{"formula": "CdSnSi2O7", "sg": "C2, monoclinic", "case": "-1.5% biaxial strain parallel to (001)", "xc": "PBE0@PBE", "calculated min. direct gap [eV]": 5.445}
{"formula": "Cd4SeS3", "sg": "Pm-3m, cubic", "xc": "r²SCAN", "calculated bandgap energy [eV]": 0.34}
{"formula": "Ba4PbSn5O15", "sg": "P4/mmm, tetragonal", "case": "shear strain of +4.5% between the [100] and [001] directions", "xc": "r²SCAN", "avg. NN distance r_NN [angstrom]": 2.217, "shortest center-to-vertex distance in the Ba coordination polyhedron [angstrom]": 2.859, "longest Ba bond length in the first coordination shell [angstrom]": 2.990}
{"formula": "MnBi2Te4", "sg": "R-3m, rhombohedral", "case": "-3% uniaxial strain parallel to [11-20]", "expt.": "unstrained MnBi2Te4 (R-3m): ordered moment = 4.04 μB (for Mn, 10 K, neutron powder diffraction)", "xc": "DFT-LDA", "maximum local spin moment [μB]": 4.160, "strain energy E_s [meV/atom]": 5.008, "σ_uniaxial (tensile > 0) [GPa]": -1.800}
{"formula": "Ni2SeS", "sg": "P-6m2, hexagonal", "case": "shear strain of +1.8% between the [1-100] and [0001] directions", "xc": "GGA-PBE", "remark": "doubtful: the average over energy may be far from the value at the Fermi level itself, and can even change the other way", "density of states within about 0.2 eV of the Fermi energy [states/eV per atom]": 0.666}
{"formula": "W3MoSe8", "sg": "P-6m2, hexagonal", "case": "at a pressure of 2 GPa", "xc": "PBE+D3(BJ)", "volume change [%]": -3.357}
{"formula": "NaLiAs2Se4", "sg": "Cm", "case": "+1% uniaxial strain along [010]", "xc": "HSE", "calculated min. direct gap [eV]": 0.926}
{"formula": "Sb2Se2Te", "case": "sheet", "xc": "HSE06@PBE", "EA [eV]": 4.49}
{"formula": "zinc blende GaAs", "case": "[110] axis strained by +3%, remaining dimensions unchanged", "xc": "GGA-PBE", "strain energy E_s [meV/atom]": 7.467, "σ_uniaxial (tensile > 0) [GPa]": 3.269}
{"formula": "AgCrTe2", "sg": "P-3m1, trigonal", "xc": "PET-OMat-S (machine-learned potential)", "K_0 [GPa]": 57}
{"formula": "GaSc4Al2N7", "sg": "I4mm, tetragonal", "case": "+2.25% biaxial strain parallel to (110)", "xc": "GGA-PBE", "hole effective mass (harmonic mean over directions) [m_e]": 0.365, "strain energy E_s [meV/atom]": 12.17, "⟨σ_∥⟩ (tension positive) [GPa]": 7.931}
{"formula": "As2S3", "sg": "C2/m, monoclinic", "xc": "PBE+D3(BJ)", "remark": "without LO-TO splitting", "highest optical phonon frequency at Γ [cm⁻¹]": 338}
{"formula": "Al6PAs3Sb2", "sg": "Pmm2, orthorhombic", "case": "-1.2% uniaxial strain parallel to [010]", "xc": "MACE-MPA-0+D3(BJ) (machine-learned potential)", "atomic volume [Å³ per atom]": 24.0}
{"formula": "CoCuAl2", "sg": "P4/mmm", "xc": "SCAN", "density of states within about 0.2 eV of the Fermi energy [states/eV per atom]": 0.281, "avg. Fermi velocity v_F [10⁵ m/s]": 7.388, "near-E_F spin polarization [%]": 2.01, "maximum local spin moment [μB]": 0.727}
{"formula": "MoWRu4Co2", "sg": "P-6m2, hexagonal", "xc": "revPBE", "net spin moment [Bohr magnetons per atom]": 0.40}
{"formula": "Y3NiAlS7", "sg": "P6_3, hexagonal", "case": "spins antiparallel between neighbouring (0001) planes", "xc": "GGA-PBEsol", "maximum local spin moment [μB]": 1.092}
{"formula": "TiCu", "sg": "P4/nmm", "case": "-1.5% biaxial strain in the (001) plane", "xc": "PET-MAD-S 1.6 (machine-learned potential)", "strain energy E_s [meV/atom]": 3.603, "⟨σ_∥⟩ (tension positive) [GPa]": -2.665}
{"formula": "MoSnS4", "sg": "Cmmm, orthorhombic", "xc": "GGA-PBE", "atomic volume [Å³ per atom]": 22.0}
{"formula": "ZrSe2", "sg": "P-3m1, trigonal", "xc": "DFT-LDA", "remark": "without LO-TO splitting", "highest optical phonon frequency at Γ [cm⁻¹]": 254}
{"formula": "GaAl5As6", "sg": "Cm", "case": "+2% uniaxial strain along [100]", "xc": "GFN1-xTB (tight binding)", "strain energy E_s [meV/atom]": 2.125, "σ_uniaxial (tensile > 0) [GPa]": 1.547}
{"formula": "Fe2S3", "sg": "R-3c, rhombohedral", "case": "-3% uniaxial strain parallel to [0001]", "xc": "PET-MAD-S 1.6 (machine-learned potential)", "atomic volume [Å³ per atom]": 13.3}
{"formula": "LaY2ScO6", "sg": "P3m1, trigonal", "xc": "MACE-MPA-0 (machine-learned potential)", "E_form [eV per atom]": -3.56}
{"formula": "Pb2ZrTiO6", "sg": "P4mm, tetragonal", "xc": "rSCAN", "remark": "doubtful: it includes the strain energy of another functional's geometry", "E_form [eV per atom]": -2.63}
{"formula": "TaNbSi2", "sg": "R-3m, rhombohedral", "case": "at a pressure of 4 GPa", "xc": "GGA-PBEsol", "calculated bandgap energy [eV]": 0.00}
{"formula": "Cd2TiSnO6", "sg": "R3, rhombohedral", "xc": "GLLB-SC", "hole effective mass (harmonic mean over directions) [m_e]": 1.534}
{"formula": "Ga2PAs", "sg": "P3m1, trigonal", "case": "+1.5% biaxial strain parallel to (0001)", "xc": "GFN1-xTB (tight binding)", "atomic volume [Å³ per atom]": 23.7}
{"formula": "Sn3GeTe4", "sg": "R3m", "case": "-1.2% uniaxial strain along [11-20]", "xc": "GGA-PBEsol", "average lateral strain [%]": 0.394}
{"formula": "ReSSe", "case": "nanosheet", "xc": "r²SCAN", "remark": "doubtful: the run may have ended in a false, metastable or unconverged electronic or spin state", "work function φ [eV]": 4.23}
{"formula": "Hf2MoN3", "sg": "P-3m1, trigonal", "xc": "GGA-PBE", "crystal density [g/cm3]": 12.22, "avg. NN distance r_NN [angstrom]": 2.222, "lattice parameter a [angstrom]": 3.202, "lattice parameter c [angstrom]": 7.578, "Mo-site bond length averaged over the 6 nearest neighbours [angstrom]": 2.227}
{"formula": "K3NbO8", "sg": "I-42m, tetragonal", "case": "fixed Rb3NbO8 cell", "xc": "GGA-PBE", "avg. NN distance r_NN [angstrom]": 1.897, "first-shell ⟨d⟩ at the K site [angstrom]": 3.115}
{"formula": "TlO4Cl", "sg": "F-43m, cubic", "case": "+1.5% biaxial strain parallel to (001)", "xc": "HSE", "calculated bandgap energy [eV]": 6.25}
{"formula": "Ga3AlN4", "sg": "Cm", "case": "+2% biaxial strain in the (100) plane", "xc": "DFT-LDA", "hole effective mass (harmonic mean over directions) [m_e]": 0.479, "strain energy E_s [meV/atom]": 11.88, "⟨σ_∥⟩ (tension positive) [GPa]": 8.393}